DFT results

crystal	space group	system	method	remark	result	measured
Hf2GeSiO8	I-4	+0.8% biaxial strain in the (001) plane	DFT-PBEsol	-	mean in-plane stress, positive in tension 4.042 GPa	-
Sc2AlInN4	Imma	Imma order with 46% unlike pairs	DFT-PBEsol	-	energy relative to the P2/m order 3.668 meV/atom	-
Co4HfZrSi4	C2/m	+1% biaxial strain in the (100) plane	DFT-PBE	-	lattice constant a 10.28 Å; lattice constant b 3.772 Å; lattice constant c 7.545 Å; density 7.541 g/cm³; mean distance to the nearest neighbour 2.376 Å; shortest distance from Si to its first shell of neighbours 2.241 Å	-
In2Ga2SSe3	P3m1, No. 156	-3% biaxial strain in the (0001) plane, other dimensions held	DFT-HSE06	-	calculated smallest direct gap 1.897 eV	-
GeSiO4	P-421m	-	HSE06@PBE	-	calculated smallest direct gap 4.817 eV	-
Zr2CN	P4/mmm, No. 123	-	vdW-DF-cx	-	density of states at the Fermi level 0.245 states/eV per atom; mean Fermi velocity 8.050 10⁵ m/s	-
Ta2S5	Cmmm, No. 65	-	DFT-PBEsol	without LO-TO splitting	top optical phonon 418 cm-1	-
Sn2GeSi7	Cm	+2% biaxial strain in the (010) plane, other dimensions held	PET-OMat-S (machine-learned potential)	-	energy relative to the unstrained cell 9.530 meV/atom; mean in-plane stress, positive in tension 3.156 GPa	-
monoclinic Nb6C5	-	-	DFT-PBE	-	mean distance from the Nb site to its 5 nearest neighbours 2.216 Å	-
CoCu	C2/m, No. 12	-1.6% uniaxial strain along [100]	PET-OMat-S (machine-learned potential)	-	energy relative to the unstrained cell 1.417 meV/atom; uniaxial stress, positive in tension -2.244 GPa	-
L12 MgAg3	-	-	TPSS	-	volume 17.5 Å³/atom	volume = 17.34 Å³/atom (diffraction)
ordered Cd0.5Zn0.5O	R3m, No. 160	-	DFT-PBEsol	-	volume 13.9 Å³/atom	-
NiCu2AuSn2	I4mm	-	LAK	doubtful: it includes the strain energy of another functional's geometry	energy of formation 0.09 eV/atom	-
Sn3N4 (tin nitride)	P31c, No. 159	-	PBE0	-	calculated smallest direct gap 2.252 eV	Sn3N4 (γ, spinel, Fd-3m): band gap = 1.55 eV
GeZn2PSb	P4mm, No. 99	at 1.5 GPa	DFT-PBE	-	volume 21.8 Å³/atom	-
Hf3SnO8	P-43m, No. 215	at 10 GPa	HSE06@PBE	-	calculated smallest direct gap 6.088 eV	-